First-principles data

At the HSE06 level, YCu2BiO2Se2 [P4mm] shows a calculated largest spacing between adjacent energy levels near the Fermi level of 1.414 eV and a calculated gap between the highest occupied and lowest unoccupied levels of 1.414 eV. At the r²SCAN+D4 level, a neutral Va$_{\mathrm{Cd}}$ center (site 2 of 5) in Cd$_5$Hg$_2$Se$_7$ [P1] (28-atom cell) shows a calculated largest spacing between adjacent energy levels near the Fermi level of 0.735 eV and a calculated gap between the highest occupied and lowest unoccupied levels of 0.000 eV. At the HSE06 level, a neutral Ga$_{\mathrm{Cd}}$ center (site 1 of 3) in Cd$_3$Ga$_2$GeO$_8$ [Cm] (28-atom cell) shows a calculated largest spacing between adjacent energy levels near the Fermi level of 1.872 eV and a calculated gap between the highest occupied and lowest unoccupied levels of 0.000 eV. At the HSE06 level, Mg$_2$RuFeO$_6$ [R3] (remark: doubtful) shows a calculated largest spacing between adjacent energy levels near the Fermi level of 2.446 eV, a calculated gap between the highest occupied and lowest unoccupied levels of 2.446 eV and a highest spin magnetic moment among all atomic sites of 4.137 Bohr magnetons. In experiments on ZnSe0.5Te0.5 (alloy, F-43m), the band gap is 2.12 eV. According to evGW0@r²SCAN, Zn2SeTe [Cm] has a calculated largest spacing between adjacent energy levels near the Fermi level of 2.140 eV and a calculated gap between the highest occupied and lowest unoccupied levels of 2.140 eV. According to HSE06+SOC, Na$_3$AlAs$_2$ [Ibam] has a calculated largest spacing between adjacent energy levels near the Fermi level of 1.607 eV and a calculated gap between the highest occupied and lowest unoccupied levels of 1.607 eV. At the HSE06 level, Cu$_2$HgSiS$_2$Te$_2$ [C2] shows a calculated largest spacing between adjacent energy levels near the Fermi level of 1.095 eV and a calculated gap between the highest occupied and lowest unoccupied levels of 1.095 eV. According to evGW0@r²SCAN, S substituting for O (site 3 of 7) in SrHgAs2O7 [P-1] (7.14% S) has a calculated largest spacing between adjacent energy levels near the Fermi level of 3.392 eV and a calculated gap between the highest occupied and lowest unoccupied levels of 3.392 eV. According to evGW0@r²SCAN, a Se$_{\mathrm{Br}}$ center in NbBr$_2$I$_2$ [Immm] (1 in 12) has a calculated largest spacing between adjacent energy levels near the Fermi level of 1.661 eV and a calculated gap between the highest occupied and lowest unoccupied levels of 1.661 eV. According to HSE06+D3(BJ), Te substituting for S in Se2S [C2] (1 in 18) has a calculated largest spacing between adjacent energy levels near the Fermi level of 1.964 eV and a calculated gap between the highest occupied and lowest unoccupied levels of 1.964 eV. Measurements on undoped CuInSe2 (I-42d) find a band gap of 1.0 eV. At the v2-sregTM level, an As$_{\mathrm{In}}$ center in chalcopyrite copper indium diselenide (10% As) shows a calculated largest spacing between adjacent energy levels near the Fermi level of 0.322 eV and a calculated gap between the highest occupied and lowest unoccupied levels of 0.322 eV. At the LDA level, Cd$_4$AlZn$_7$S$_{12}$ [Cm] (close pair) shows a calculated largest spacing between adjacent energy levels near the Fermi level of 1.160 eV and a calculated gap between the highest occupied and lowest unoccupied levels of 0.000 eV. At the HSE06 level, a W$_{\mathrm{Gd}}$ center in M'-gadolinium tantalate (1 in 4) shows a calculated largest spacing between adjacent energy levels near the Fermi level of 3.392 eV, a calculated gap between the highest occupied and lowest unoccupied levels of 1.984 eV, a total spin moment m$_s$ of the cell of 24 Bohr magnetons and a highest spin magnetic moment among all atomic sites of 6.925 Bohr magnetons. According to HSE06, Nb$_3$Ni$_5$Sb$_5$ [P1] has a calculated largest spacing between adjacent energy levels near the Fermi level of 0.708 eV and a calculated gap between the highest occupied and lowest unoccupied levels of 0.708 eV. When CuGaO2 (R-3m) is measured, the band gap is 2.55 eV (powder, optical absorption). At the HSE06 level, delafossite copper gallium oxide shows a calculated largest spacing between adjacent energy levels near the Fermi level of 2.425 eV and a calculated gap between the highest occupied and lowest unoccupied levels of 2.425 eV. According to r²SCAN+SOC, Sb substituting for S (site 2 of 3) in Bi3PS3 [P21/m] (1 in 12) (remark: doubtful: the cells may differ in a second way, such as a distortion that only some of them made, so their differences needn't come from the stated change) has a calculated largest spacing between adjacent energy levels near the Fermi level of 0.212 eV. At the HSE06 level, a neutral Va$_{\mathrm{Se}}$ center (site 2 of 2) in ordered ZnS$_{0.5}$Se$_{0.5}$ [Pmc2$_1$] (32-atom cell) shows a calculated largest spacing between adjacent energy levels near the Fermi level of 2.425 eV and a calculated gap between the highest occupied and lowest unoccupied levels of 2.425 eV. At the DSH level, a Pb$_{\mathrm{La}}$ center in MgLa$_2$GeO$_6$ [R$\bar{3}$] (1 in 6) shows a calculated largest spacing between adjacent energy levels near the Fermi level of 4.200 eV, a calculated gap between the highest occupied and lowest unoccupied levels of 1.963 eV, a total spin moment m$_s$ of the cell of 1 Bohr magnetons and a highest spin magnetic moment among all atomic sites of 0.242 Bohr magnetons. According to HSE06, a S$_{\mathrm{O}}$ center (next to 2 Si) in K2NiF4-type dicalcium silicate [I4/mmm] (1 in 20) has a calculated largest spacing between adjacent energy levels near the Fermi level of 5.318 eV and a calculated gap between the highest occupied and lowest unoccupied levels of 5.318 eV. According to B3LYP, a Co$_{\mathrm{Ag}}$ center in NaAgO [Cmme] (1 in 8) has a calculated largest spacing between adjacent energy levels near the Fermi level of 2.065 eV, a calculated gap between the highest occupied and lowest unoccupied levels of 2.065 eV, a total spin moment m$_s$ of the cell of 2 Bohr magnetons and a highest spin magnetic moment among all atomic sites of 1.876 Bohr magnetons. In the lab, undoped SrBi2O6 (P-31m) shows an optical gap of 2.0 eV (diffuse reflectance). At the r²SCAN50 level, Al at the Bi position in SrBi2O6 [P-31m, no. 162] (substitution level 1/6) (remark: doubtful) shows a calculated largest spacing between adjacent energy levels near the Fermi level of 2.576 eV. At the PBEsol level, a Re$_{\mathrm{Bi}}$ center in tetragonal zircon bismuth vanadate (1 in 6) shows a calculated largest spacing between adjacent energy levels near the Fermi level of 1.278 eV and a calculated gap between the highest occupied and lowest unoccupied levels of 0.000 eV. According to HSE06, huntite-type YbAl$_3$B$_4$O$_{12}$ (remark: 4f levels left out) has a calculated largest spacing between adjacent energy levels near the Fermi level of 7.652 eV and a calculated gap between the highest occupied and lowest unoccupied levels of 7.652 eV. According to r2SCAN, a two-dimensional structure of LuHCl has a calculated largest spacing between adjacent energy levels near the Fermi level of 2.595 eV and a calculated gap between the highest occupied and lowest unoccupied levels of 0.000 eV. At the PBE0 level, In substituting for Sc in ScAgSe2 [P-3m1] (1 in 9) shows a calculated largest spacing between adjacent energy levels near the Fermi level of 1.717 eV and a calculated gap between the highest occupied and lowest unoccupied levels of 1.717 eV. At the mBEEF level, a neutral Al-on-Ga antisite (site 2 of 5) in Ga7AlSb8 [Pmm2] (32-atom cell) shows a calculated largest spacing between adjacent energy levels near the Fermi level of 0.413 eV and a calculated gap between the highest occupied and lowest unoccupied levels of 0.413 eV. At the HSE06 level, a Co$_{\mathrm{Ca}}$ center in dicalcium aluminate [Ima2] (1 in 8) shows a calculated largest spacing between adjacent energy levels near the Fermi level of 4.769 eV, a calculated gap between the highest occupied and lowest unoccupied levels of 4.769 eV, a total spin moment m$_s$ of the cell of 3 Bohr magnetons and a highest spin magnetic moment among all atomic sites of 2.700 Bohr magnetons. At the GW (G0W0@HSE06) level, Sn3Ge5SeTe7 [P1] (remark: doubtful) shows a calculated largest spacing between adjacent energy levels near the Fermi level of 0.294 eV and a calculated gap between the highest occupied and lowest unoccupied levels of 0.294 eV. According to vdW-DF, a N$_{\mathrm{C}}$ center (site 2 of 2) in ordered Si$_{3.5}$Ge$_{1.5}$C$_2$ [R3] (6.25% N) has a calculated largest spacing between adjacent energy levels near the Fermi level of 0.803 eV and a calculated gap between the highest occupied and lowest unoccupied levels of 0.000 eV. At the r2SCAN level, an As$_{\mathrm{S}}$ center (site 3 of 3) in La$_3$CuSiS$_7$ [P6$_3$] (1 in 28) shows a calculated largest spacing between adjacent energy levels near the Fermi level of 1.150 eV and a calculated gap between the highest occupied and lowest unoccupied levels of 0.545 eV. According to r2SCAN, LaYTiO$_5$ [P1] has a calculated largest spacing between adjacent energy levels near the Fermi level of 3.417 eV and a calculated gap between the highest occupied and lowest unoccupied levels of 3.417 eV. According to sX-LDA, a two-dimensional structure of CaMgSbI has a calculated largest spacing between adjacent energy levels near the Fermi level of 1.826 eV and a calculated gap between the highest occupied and lowest unoccupied levels of 1.826 eV.